DFT results

cubic BaF2 by optB88-vdW (remark: doubtful) → orientationally averaged effective hole mass (harmonic average) 4.006 m_0
epsilon-TiH2 [I4/mmm], at 9 GPa by r2SCAN+rVV10 → volume 6.7 Å^3/atom; vs experimental value: TiH2 (I4/mmm) at ambient pressure: volume 7.25 Å³/atom (diffraction)
Sc2GaN3 [I4/mmm] by TPSS (remark: doubtful: it includes the strain energy of another functional's geometry) → formation enthalpy -1.33 eV/atom
CdMg2S3 [I-4m2] by DFT-PBEsol → signed birefringence (n_ε − n_ω) -0.015
wurtzite MgTe by DFT-HSE06 → calculated energy band gap 3.28 eV; vs experimental value: band gap 3.49 eV (β, wurtzite, direct)
HfScN2 [P4/mmm, No. 123], 1/1 superlattice by DFT-PBE → volume 11.5 Å^3/atom
RuSe2 [Pnnm, No. 58], lattice parameters set to FeSe2 values by DFT-PBEsol → mean distance to the closest neighbouring atom 2.341 angstrom, Ru-site bond length averaged over the 6 nearest neighbours 2.358 angstrom
InGaN2 [R-3m], -1% biaxial strain in the (0001) plane by DFT-PBEsol → bulk elastic modulus 214 GPa
Ru3Ni [P-6m2, No. 187] by DFT (LDA) → formation enthalpy 0.07 eV/atom
B1 MgO, +1.6% [001] uniaxial strain, lateral dimensions fixed by LAK → conduction-band effective mass 0.36 m_0
cubic Laves phase ZrMo2, (001)-plane biaxial strain: +2.4% by DFT-r2SCAN → ρ_0 × λ (∥ c) 12.54 10⁻¹⁶ Ω m², strain-induced change in total energy 15.05 meV atom⁻¹, average in-plane stress (tensile positive) 5.316 GPa
3R-CuRhO2, (0001)-plane biaxial strain: -0.8% by DFT-HSE06 → calculated energy band gap 2.27 eV; vs experimental value: unstrained CuRhO2 (3-layer polytype, R-3m): band gap 1.9 eV (powder, absorption edge in diffuse reflectance)
β-SiC, P = 4 GPa by DFT-r2SCAN → volume 10.1 Å^3/atom; vs experimental value: SiC (F-43m) at ambient pressure: volume 10.35 Å³/atom (diffraction)
NaTaN2 [R-3m, No. 166] by DFT-PBE → conduction-band effective mass 0.63 m_0
LiPb2Sn [Fm-3m] by PET-OMat-S (machine-learned potential) → volume 27.7 Å^3/atom
SrGaSiH [P3m1, No. 156], +2% biaxial strain parallel to (0001), zero out-of-plane strain by DFT-PBEsol (remark: doubtful: the gap is so narrow that the bands may be inverted) → conduction-band effective mass 0.27 m_0